First-principles data

Compound & Space group & Method & Result & expt. \\
\hline
Cs$_{2}$BaI$_{4}$ & I-42d & r2SCAN+rVV10 & atomic volume 46.7 Å3/atom & - \\
MgV(BO3)2 & R-3 & r2SCAN+U & ρ$_{calc}$ 3.59 g/cm^3; E$_{hull}$ (compound itself excluded from the hull) 27 meV atom⁻¹ & - \\
TiRhSn & F-43m & DFT-PBE & ρ$_{calc}$ 7.59 g/cm^3; E$_{hull}$ (compound itself excluded from the hull) 56 meV atom⁻¹; E$_{coh}$ per atom 5.27 eV per atom; DOS at the Fermi level 1.77 per eV per atom & - \\
InCrO$_{3}$ & R3c & r2SCAN+U+rVV10 & ΔE$_{f}$ -2.12 eV per atom & - \\
Sc$_{5}$As$_{3}$P & P4/nmm & DFT-r2SCAN & atomic volume 20.0 Å3/atom & - \\
In$_{2}$Te$_{3}$ & C2/m & r2SCAN+rVV10 & magnetization M 0.00 Bohr magnetons per atom & - \\
La$_{2}$RhSn$_{4}$ & Amm2 & DFT-r2SCAN & ΔE$_{f}$ -0.79 eV per atom & - \\
Tl$_{3}$Fe$_{2}$Cl$_{9}$ & P6$_{3}$mc & r2SCAN+U+rVV10 & ΔE$_{f}$ -1.13 eV per atom & - \\
PdGeS & Pca2$_{1}$ & r2SCAN+rVV10 & atomic volume 17.1 Å3/atom & - \\
Os$_{2}$MnSi & Fm-3m & DFT-PBE & magnetization M 0.00 Bohr magnetons per atom & - \\
Zr$_{3}$P & Cmcm & DFT-r2SCAN & ΔE$_{f}$ -0.92 eV per atom & - \\
Na2Cu2TiS4 & P42/mcm & r2SCAN+rVV10 & ρ$_{calc}$ 3.29 g/cm^3; E$_{hull}$ (compound itself excluded from the hull) 17 meV atom⁻¹; E$_{coh}$ per atom 4.18 eV per atom & - \\
Cs2In2IBr5 & I4 & r2SCAN+rVV10 & magnetization M 0.00 Bohr magnetons per atom & - \\
Mo$_{5}$B$_{3}$ & I4/mcm & DFT-PBE & ρ$_{calc}$ 8.97 g/cm^3; E$_{coh}$ per atom 6.65 eV per atom; DOS at the Fermi level 0.52 per eV per atom & - \\
SbTeCl & P63mc & r2SCAN+rVV10 & magnetization M 0.00 Bohr magnetons per atom & - \\
Li$_{2}$ZnWO$_{5}$ & P4/nmm & DFT-r2SCAN & bulk modulus K 87 GPa & - \\
EuMg$_{2}$N$_{2}$ & P-3m1 & DFT-r2SCAN & largest site-resolved magnetic moment 6.70 Bohr magnetons; saturation magnetization 1.18 T; modulus of the electron spin polarization P(E$_{F}$) 100 %; min(E$_{non}$-FM) − E$_{FM}$ 0.0 meV per magnetic atom & - \\
norsethite BaMg(CO$_{3}$)$_{2}$ & R-3m & DFT-r2SCAN & bulk modulus K 81 GPa & BaMg(CO3)2 (R-3c): bulk modulus 66.2 GPa (single crystal, single-crystal X-ray diffraction in a diamond-anvil cell) \\
Eu2OCl2 & P-3m1 & DFT-PBE & atomic volume 26.1 Å3/atom & - \\
CuHgSeI & Pc & r2SCAN+rVV10 & atomic volume 26.8 Å3/atom & - \\
RbZnP & P63/mmc & HSEsol & ΔE$_{f}$ -0.48 eV per atom & - \\
fluorite-type PtGa$_{2}$ & - & DFT-r2SCAN & ρ$_{calc}$ 10.63 g/cm^3; E$_{hull}$ (compound itself excluded from the hull) -44 meV atom⁻¹; E$_{coh}$ per atom 4.42 eV per atom; DOS at the Fermi level 0.36 per eV per atom & - \\
ScAl3O6 & R3 & DFT-HSE06 & computed E$_{g}$^dir 7.21 eV & - \\
TaNbMoB$_{6}$ & P-6m2 & DFT-r2SCAN & computed band gap E$_{g}$ 0.00 eV & - \\